* polar orthorhombic (Pca21) Hf0.5Zr0.5O2 with S on 3.12% of the anion sites, zero pressure, one Hf<sub>16</sub>Zr<sub>16</sub>O<sub>62</sub>S<sub>2</sub> SQS: r²SCAN+rVV10 (remark: not checked against measurements) lattice constant a 5.280 Å, lattice constant b 5.077 Å, lattice constant c 5.075 Å
* cubic zinc-blende GaN with 12.5% of the cations substituted by Zn and 12.5% by Ti, zero pressure, one Ga<sub>36</sub>Zn<sub>6</sub>Ti<sub>6</sub>N<sub>48</sub> SQS: LDA (remark: not checked against measurements) lattice constant a 4.475 Å
* wurtzite Al<sub>0.75</sub>Sc<sub>0.25</sub>N carrying Ca on the cation sublattice at 2.08% site occupancy and O on the anion sublattice at 2.08% site occupancy, zero pressure, one Al<sub>35</sub>Sc<sub>12</sub>CaN<sub>47</sub>O SQS: r2SCAN (remark: not checked against measurements) lattice constant a 3.234 Å, lattice constant c 5.025 Å
* hexagonal zirconium ruthenium phosphide: r2SCAN lattice constant a 6.444 Å, lattice constant c 3.810 Å; vs lab value: a = 6.459, c = 3.778 Å (Fe2P type, 298 K)
* boron-doped wurtzite AlN (2.08% of cation sites), zero pressure, one Al<sub>47</sub>BN<sub>48</sub> SQS: LDA (remark: not checked against measurements) lattice constant a 3.078 Å, lattice constant c 4.927 Å
* wz-AlN:Zn,Hf with 16.7% Zn and 16.7% Hf as percentages of all cation sites, (0001) growth plane, 0% biaxial strain, disorder represented by a single quasi-random Al<sub>32</sub>Zn<sub>8</sub>Hf<sub>8</sub>N<sub>48</sub> supercell: r2SCAN (remark: not checked against measurements) lattice constant a 3.218 Å, lattice constant c 5.067 Å
* polar orthorhombic (Pca21) Hf0.5Zr0.5O2 with B on 6.25% of the cation sites and compensating vacancies on 1.56% of the O sites, stress-free, one quasi-random Hf15Zr15B2O63 cell: LDA (remark: not checked against measurements) lattice constant a 5.185 Å, lattice constant b 5.013 Å, lattice constant c 5.009 Å
* polar o-ZrO<sub>2</sub> co-doped with cation-site Nb (6.25%) and anion-site N (3.12%), zero pressure, one Zr<sub>30</sub>Nb<sub>2</sub>O<sub>62</sub>N<sub>2</sub> SQS: PBEsol (remark: not checked against measurements) lattice constant a 5.254 Å, lattice constant b 5.039 Å, lattice constant c 5.067 Å
* random hcp Ti0.833Al0.167 alloy: r2SCAN (remark: this method probably overstates the magnetism) lattice constant a 2.902 Å, lattice constant c 4.647 Å, mean Al-Al bond length 2.865 Å, mean Al-Ti bond length 2.872 Å, mean Ti-Ti bond length 2.891 Å
* scandium-doped Hf<sub>0.5</sub>Zr<sub>0.5</sub>O<sub>2</sub> in the polar Pca2_1 phase, Sc on 6.25% of cation sites with compensating V_O on 1.56% of O sites, (111) growth plane, -3% biaxial strain, disorder represented by a single quasi-random Hf<sub>15</sub>Zr<sub>15</sub>Sc<sub>2</sub>O<sub>63</sub> supercell: LDA (remark: not checked against measurements) lattice constant a 5.117 Å, lattice constant b 4.944 Å, lattice constant c 4.989 Å
* rutile TiO<sub>2</sub>, (110) film at -3% biaxial strain, space group Imma, the ideal rutile cell's axes a ≤ b: PBEsol (remark: not checked against measurements; functionals give different space groups) lattice constant a 4.583 Å, lattice constant b 4.583 Å, lattice constant c 2.851 Å, volume per formula unit 29.89 Å³, largest deviation of a cell angle from 90° 3.1 degrees
* wurtzite AlN with Sr on 25% of the cation sites and Ti on 25% of the cation sites, stress-free, one quasi-random Al24Sr12Ti12N48 cell: r2SCAN (remark: not checked against measurements) lattice constant a 3.380 Å, lattice constant c 5.249 Å
* cubic NaLuPd<sub>6</sub>O<sub>8</sub> (Pm-3): r2SCAN lattice constant a 5.742 Å
* B1-phase ZnO with Mg occupying 16.7% of cation sites, zero pressure, one Zn<sub>40</sub>Mg<sub>8</sub>O<sub>48</sub> SQS: r2SCAN (remark: not checked against measurements) lattice constant a 4.257 Å
* rock salt GaN with O on 12.5% of the anion sites and compensating vacancies on 4.17% of the cation sites, stress-free, Ga46N42O6 cell: LDA (remark: not checked against measurements) lattice constant a 4.192 Å
* cubic rocksalt (B1) ZnO with sodium and gallium substituting 25% and 25% of the cations, respectively, zero pressure, one Zn<sub>24</sub>Na<sub>12</sub>Ga<sub>12</sub>O<sub>48</sub> SQS: LDA (remark: not checked against measurements) lattice constant a 4.253 Å
* MgO (rock salt), (001) film, -1% epitaxial strain, I4/mmm structure, pseudocubic cell with a ≤ b: r²SCAN+rVV10 (remark: not checked against measurements) lattice constant a 4.145 Å, lattice constant b 4.145 Å, lattice constant c 4.212 Å, volume per formula unit 18.09 Å³
* BaPtSi3 (I4mm): r2SCAN lattice constant a 4.425 Å, lattice constant c 10.077 Å; vs lab value: a = 4.409 Å (X-ray powder diffraction)
* hexagonal BaCdGe (P6<sub>3</sub>/mmc): r2SCAN lattice constant a 4.701 Å, lattice constant c 9.600 Å; vs lab value: a = 4.701, c = 9.402 Å (diffraction)
* polar o-ZrO<sub>2</sub> co-doped with cation-site Ga (3.12%) and anion-site F (1.56%), zero pressure, one Zr<sub>31</sub>GaO<sub>63</sub>F SQS: r2SCAN (remark: not checked against measurements) lattice constant a 5.292 Å, lattice constant b 5.067 Å, lattice constant c 5.094 Å
* wurtzite GaN with Mg on 4.17% of the cation sites and Hf on 4.17% of the cation sites, stress-free, one quasi-random Ga44Mg2Hf2N48 cell: HSE06 (remark: not checked against measurements) lattice constant a 3.209 Å, lattice constant c 5.192 Å
* polar orthorhombic (Pca21) ZrO2 with Ba on 3.12% of the cation sites and compensating vacancies on 1.56% of the O sites, (111) film at +2% biaxial strain, one quasi-random Zr31BaO63 cell: r²SCAN+rVV10 (remark: not checked against measurements) lattice constant a 5.339 Å, lattice constant b 5.104 Å, lattice constant c 5.141 Å
* LiCu2Si (Fm-3m): r2SCAN lattice constant a 5.700 Å; vs lab value: a = 5.776 Å (diffraction)
* vacancy-compensated Zr-doped zinc-blende AlN (Zr on 12.5% and vacancies on 4.17% of cation sites), zero pressure, one Al<sub>40</sub>Zr<sub>6</sub>N<sub>48</sub> SQS: LDA (remark: not checked against measurements) lattice constant a 4.406 Å
* rutile TiO<sub>2</sub> supercell (16 formula units) with 1 Te substituting for Ti, stress-free, space group Fmm2, the ideal rutile cell's axes a ≤ b: r²SCAN+rVV10 (remark: not checked against measurements; its symmetry isn't settled) lattice constant a 4.602 Å, lattice constant b 4.602 Å, lattice constant c 2.981 Å, volume per formula unit 31.57 Å³, largest deviation of a cell angle from 90° 0.1 degrees
* Mg/W-substituted SrTiO<sub>3</sub> in the perovskite structure (1 Ti-site Mg and 1 Ti-site W per 4 f.u.), minimum-energy configuration among those sampled, fully optimized, P-1 symmetry, a ≤ b ≤ c in pseudocubic notation: PBEsol (remark: not checked against measurements) lattice constant a 3.906 Å, lattice constant b 3.912 Å, lattice constant c 3.943 Å, volume per formula unit 60.25 Å³, mean bond angle at the anions that join octahedra 168.4 degrees, largest deviation of a cell angle from 90° 0.2 degrees
* anatase TiO2 with 1 Mg for Ti and 2 F for O in 8 formula units, lowest arrangement found, stress-free, space group Cm, the ideal anatase cell's axes a ≤ b: LDA (remark: not checked against measurements) lattice constant a 3.738 Å, lattice constant b 3.806 Å, lattice constant c 9.438 Å, volume per formula unit 33.56 Å³
* gadolinium-doped GaN, hexagonal BN-like polymorph with planarity enforced, 8.33% cation-site doping, epitaxial constraint: wurtzite-phase (0001), biaxial strain 0%, single quasirandom configuration, Ga<sub>44</sub>Gd<sub>4</sub>N<sub>48</sub>: PBEsol (remark: not checked against measurements) lattice constant a 3.239 Å, lattice constant c 5.158 Å
* chemically disordered fcc Cu<sub>0.917</sub>Ga<sub>0.083</sub>: r2SCAN lattice constant a 3.601 Å, mean Cu-Cu bond length 2.543 Å, mean Cu-Ga bond length 2.558 Å, mean Ga-Ga bond length 2.705 Å
* wz-AlN:Sr,Hf with 8.33% Sr and 8.33% Hf as percentages of all cation sites, zero pressure, one Al<sub>40</sub>Sr<sub>4</sub>Hf<sub>4</sub>N<sub>48</sub> SQS: r²SCAN+rVV10 (remark: not checked against measurements) lattice constant a 3.215 Å, lattice constant c 5.089 Å
* Mo-doped polar orthorhombic (Pca2_1) ZrO<sub>2</sub> with Mo on 6.25% of the cation sites and compensating vacancies on 3.12% of the cation sites, zero pressure, one Zr<sub>29</sub>Mo<sub>2</sub>O<sub>64</sub> SQS: HSE06 (remark: not checked against measurements) lattice constant a 5.314 Å, lattice constant b 5.044 Å, lattice constant c 5.081 Å
* wurtzite AlN doped with Sc (16.7% of all cation sites), with the dopants restricted to alternating c-planes, fully relaxed Al<sub>40</sub>Sc<sub>8</sub>N<sub>48</sub> supercell: r²SCAN+rVV10 lattice constant a 3.177 Å, lattice constant c 5.015 Å